Formula	Space group	Case	lab value	Functional	Remark	Result
Cd$_{3}$Zn$_{3}$S$_{2}$Se$_{4}$	P3m1, #156	-	-	PET-MAD-S 1.6 (machine-learned potential)	-	bulk modulus 58 GPa
Co$_{3}$Rh$_{3}$Pt$_{2}$	Pmm2, #25	-	-	DFT-PBEsol	-	formation energy 0.0 eV/atom
Sc$_{2}$Pt$_{6}$B	Fm-3m, #225	on the lattice of Sc2Ni6B	-	DFT-r2SCAN	-	density of states within about 0.2 eV of the Fermi level 0.890 states/eV per atom
C$_{2}$H$_{6}$Br$_{2}$SSe	P2$_{1}$/c, #14	at 1 GPa	C2H6Br2SSe (P21/c) at ambient pressure: volume = 14.88 Å³/atom (100 K, diffraction)	r2SCAN+D3(BJ)	-	volume 14 Å³/atom
TiNb$_{2}$Si$_{2}$	P4/mbm, #127	-1.5% biaxial strain in the (001) plane	-	PET-OMat-S (machine-learned potential)	-	energy relative to the unstrained cell 7.381 meV/atom; mean in-plane stress, positive in tension -5.094 GPa
Sc$_{5}$Pb$_{4}$	C2/m, #12	-	-	GAM	-	formation energy -0.2 eV/atom
Cs$_{2}$RbFeF$_{6}$	I4/m, #87	no spin	-	DFT (LDA)	-	calculated band gap 0.0 eV
delafossite AgAlO$_{2}$	R-3m, #166	+1.5% uniaxial strain along [11-20]	unstrained AgAlO2 (3-layer polytype, R-3m): band gap = 3.2 eV (powder, diffuse reflectance)	SCAN	-	calculated band gap 1.8 eV
HgCoS2	P63/mmc	-	-	DFT-PBEsol	-	volume 18 Å³/atom
CdBiAsO$_{5}$	P-1, #2	-	-	DFT-HSE06	doubtful: the k-points may have missed a band edge, or a crossing of bands	calculated band gap 4.4 eV
LaCd2SiN	Cmcm	-	-	DFT-PBEsol	-	formation energy -0.3 eV/atom
B$_{4}$BiAsSb$_{2}$	Amm2, #38	+0.8% biaxial strain in the (001) plane	-	DFT-HSE06	-	volume 18 Å³/atom
SnSi$_{2}$	I4/mmm, #139	-	-	r2SCAN+SOC	doubtful: it includes the strain energy of another functional's geometry	formation energy 0.6 eV/atom
CoAuCuBi$_{3}$	P-3m1, #164	-1.6% biaxial strain in the (11-20) plane	-	MACE-MPA-0 (machine-learned potential)	-	energy relative to the unstrained cell 3.587 meV/atom; mean in-plane stress, positive in tension -1.632 GPa
Ga$_{2}$AlPSe$_{3}$	Cm, #8	-	-	PET-MAD-S 1.6 (machine-learned potential)	-	bulk modulus 46 GPa
Sn$_{3}$Hg$_{3}$S$_{2}$Te$_{4}$	Pm, #6	-	-	DFT-r2SCAN	-	density of states within about 0.4 eV of the Fermi level 0.253 states/eV per atom
Pb3HgTe4	P-43m	-	-	GFN1-xTB (tight binding)	-	volume 42 Å³/atom
PbZrSe$_{3}$	Amm2, #38	-	-	MACE-MPA-0 (machine-learned potential)	-	volume 31 Å³/atom
orthorhombic ZnSiN2	Pna21	-	-	DFT-PBEsol	-	volume 10 Å³/atom
Sr2RhCoSi2	P-4m2	-	-	vdW-DF3-opt2	-	density of states within about 0.2 eV of the Fermi level 0.536 states/eV per atom
Ta$_{3}$Ni$_{4}$Cu	Pmmm, #47	-	-	MACE-MPA-0 (machine-learned potential)	-	shear modulus (Hill average) 59.53 GPa; Young's modulus (Hill average) 161.7 GPa; Poisson's ratio (Hill average) 0.358; longitudinal speed of sound in a polycrystal 4.573 km/s; transverse speed of sound in a polycrystal 2.152 km/s; elastic Debye temperature 302.2 K
ZnAl2SnN4	Cm	-	-	DFT-r2SCAN	-	formation energy -0.8 eV/atom
IrGa$_{2}$Al$_{6}$	P-62m, #189	-	-	r2SCAN+rVV10	-	density of states within about 0.2 eV of the Fermi level 0.274 states/eV per atom
Cd$_{3}$Zn$_{2}$Te$_{5}$	Cm, #8	-0.8% biaxial strain in the (100) plane	-	DFT-r2SCAN	-	lattice constant a 14.99 Å; lattice constant b 4.459 Å; lattice constant c 10.96 Å; density 5.718 g/cm³; mean distance to the nearest neighbour 2.698 Å; shortest distance from Zn to its first shell of neighbours 2.637 Å